DFT results

Ti₃WSi₈ in Cm
functional: LDA
remark: doubtful: it includes the strain energy of another functional's geometry
formation energy: -0.5 eV per atom

21R-carborundum in R3m, -2% uniaxial deformation along [1-100]
functional: EDIP (force field)
energy relative to the unstrained cell: 5.093 meV/atom
uniaxial stress, positive in tension: -7.849 GPa

Li₃Ge₂ in P4/mbm
functional: r2SCAN
formation energy: -0.3 eV per atom

Ba₂ZrRuO₆ in Fm-3m
functional: SevenNet-l3i5 (machine-learned potential)
remark: without LO-TO splitting
highest zone-center phonon frequency: 739 cm⁻¹

w-boron nitride in P6₃mc
functional: GW (G0W0 from LDA)
theoretical band gap: 7.0 eV
measured: BN (hexagonal, P63/mmc): band gap 5.9 eV (direct)

LaZrAl₈ in C2/m
functional: r2SCAN
theoretical band gap: 0.0 eV

ordered Si₀.₅Ge₂.₅N₄ in Pm, ε_biax = +1.2% in the (001) plane
functional: PBEsol
mean in-plane stress, positive in tension: 4.169 GPa

EuPdAl4 in Pmma
functional: PBE+U
formation energy: -0.5 eV per atom

half-Heusler titanium cobalt antimonide in F-43m, ε_biax = -3% in the (111) plane, all other strains zero
functional: PBE
energy relative to the unstrained cell: 34.28 meV/atom
mean in-plane stress, positive in tension: -11.41 GPa

Y2GaAlO6 in Cm
functional: r2SCAN
theoretical band gap: 4.6 eV

SrBaHf2O6 in P4/mmm
functional: PBEsol
theoretical smallest direct gap: 3.795 eV

BST 50/50 in Amm2
functional: rigid-ion Morse (force field)
remark: doubtful
volume: 12 Å³ per atom

ZrHf7Si8 in Pmmm
functional: r2SCAN
density: 9.225 g/cm³
mean distance to the nearest neighbour: 2.699 Å
lattice constant a: 3.865 Å
lattice constant b: 7.551 Å
lattice constant c: 9.654 Å
mean distance from the Hf site to its 12 nearest neighbours: 2.951 Å

WSSe in R3m
functional: WC
theoretical smallest direct gap: 1.811 eV
measured: WSSe (alloy, P63/mmc): optical gap 1.77 eV (1 layer, micro-photoluminescence peak)

VReSe₂S₂, isolated sheet, uniaxial strain of -1% in the sheet plane, transverse to the shortest primitive vector
functional: PBEsol
theoretical band gap: 1.1 eV

In₂GaAlO₆ in P-6m2, +2.4% uniaxial deformation along [0001]
functional: PBEsol
remark: doubtful
hole mass (harmonic mean over directions): 2.005 m_e

delafossite CuRhO2 in R-3m, +1.5% biaxial strain in the (0001) plane
functional: PBE
theoretical smallest direct gap: 1.157 eV

TiCrPt₄ in P6₃/mmc
functional: PBE
formation energy: -0.2 eV per atom

TaSiC₂ in P3m1
functional: PBEsol
volume: 12 Å³ per atom

SiH in P-3m1, ε_biax = -3% in the (0001) plane
functional: rev-vdW-DF2
lowest optical phonon at the zone centre (negative if imaginary): 406.6 cm⁻¹

ordered LuSe₀.₇₅S₀.₂₅ in Pm-3m
functional: rev-vdW-DF2
volume: 21 Å³ per atom

HfTaC₂ in Cm
functional: r2SCAN
formation energy: -1.0 eV per atom

Sr₂MgReO₆ in Fm-3m
functional: PBE
theoretical band gap: 0.0 eV

Co₅Ni₃Ge₄ in Pmm2
functional: PBEsol
theoretical band gap: 0.0 eV